Calculated properties

| Compound | Symmetry | Case | Theory | Remark | Result | observed |
|---|---|---|---|---|---|---|
| orthorhombic Ga3NSb2 | No. 25 | - | hybrid DFT (HSE06) | - | calculated energy band gap 0.00 eV | - |
| monoclinic Ta2YLaO8 | No. 5 | - | DFT (LDA) | doubtful: it includes the strain energy of another functional's geometry | formation energy -3.63 eV per atom | - |
| hexagonal MnCd2Se3 | No. 186 | - | DFT (r2SCAN) | not the ground state | volume per atom 27.8 Å3/atom | - |
| Ca2Sc2Si2O | I4/mmm | - | hybrid DFT (HSE06) | doubtful: it includes the strain energy of another functional's geometry | formation energy -1.44 eV per atom | - |
| tetragonal RhLa2Ca2 | No. 123 | - | mBEEF | - | volume per atom 36.8 Å3/atom | - |
| monoclinic ordered AgIn0.5Ga0.5SeTe | No. 5 | +2% biaxial strain in the (001) plane | hybrid DFT (HSE06) | without LO-TO splitting | highest-frequency Γ mode without LO–TO splitting 216 cm⁻¹ | - |
| rhombohedral HfLa2MgO6 | No. 148 | - | hybrid DFT (HSE06) | - | calculated direct gap E_g,dir 6.314 eV | - |
| Sc4InC2S | P-6m2 | - | hybrid DFT (HSE06) | - | density of states within about 0.2 eV of the Fermi energy 0.124 states/eV per atom | - |
| orthorhombic Mg2CaTe3 | No. 71 | - | MACE-MPA-0 (machine-learned potential) | without LO-TO splitting | highest-frequency Γ mode without LO–TO splitting 186 cm⁻¹ | - |
| tetragonal Pt4Mn | No. 87 | - | DFT (PBEsol) | not the ground state | polycrystalline transverse sound velocity 2.039 km/s; Debye temperature derived from elastic moduli 278.7 K | - |
| cubic Ne | No. 223 | - | HSE06+BSE | - | binding energy of the first direct exciton 3.970 eV; excitation energy of the lowest-lying bright excitonic state 10.45 eV; index of refraction n at a wavelength of 589 nm accounting for electron-hole attraction 1.149 | Ne (solid, Fm-3m): exciton binding energy 4.12 eV (n=1 bulk exciton, J=1/2, gap minus n=1 energy) |
| monoclinic AlSc5N6 | No. 10 | - | LAK | - | calculated direct gap E_g,dir 0.775 eV | - |
| trigonal RhCaO6Br | No. 149 | - | RS-DDH | - | calculated direct gap E_g,dir 1.904 eV | - |
| rhombohedral AgAuBr6 | No. 148 | - | PET-MAD-S 1.6 (machine-learned potential) | - | stiffness matrix element C11 21.27 GPa; stiffness matrix element C12 10.48 GPa; stiffness matrix element C13 20.79 GPa; stiffness matrix element C33 45.02 GPa; stiffness matrix element C44 -2.60 GPa | - |
| TiRuGe | P-62m | - | DFT (r2SCAN) | - | volume per atom 14.9 Å3/atom | - |
| hexagonal InZnTi4N2 | No. 187 | - | rMS-RPBEl | - | density of states within about 0.2 eV of the Fermi energy 0.459 states/eV per atom | - |
| rhombohedral ordered CaHg0.5Zn0.5S2 | No. 160 | - | hybrid DFT (HSE06) | - | calculated direct gap E_g,dir 1.938 eV | - |
| trigonal PtSn2Se6 | No. 164 | - | rVV10 | - | bulk modulus K 42 GPa | - |
| lime (CaO) | - | - | rigid-ion Morse (force field) | - | volume per atom 13.6 Å3/atom | volume 13.95 Å³/atom (298 K, diffraction) |
| orthorhombic Ni4LaGe | No. 65 | - | HSE12s+SOC | - | calculated energy band gap 0.00 eV | - |
| tetragonal Ir2MoTa | No. 119 | - | optB88-vdW | doubtful: it includes the strain energy of another functional's geometry | formation energy -0.36 eV per atom | - |
| tetragonal TaCaNO2 | No. 99 | - | DFT (r2SCAN) | doubtful | harmonic average of the effective mass of holes over crystal directions 0.723 m0 | - |
| tetragonal Zn2RhY3 | No. 123 | - | PET-OMat-S (machine-learned potential) | - | volume per atom 21.9 Å3/atom | - |
| hexagonal Al2Cu2ZrY | No. 187 | on the lattice of YZrCu2Ga2 | optB88-vdW | - | density of states within about 0.2 eV of the Fermi energy 0.802 states/eV per atom | - |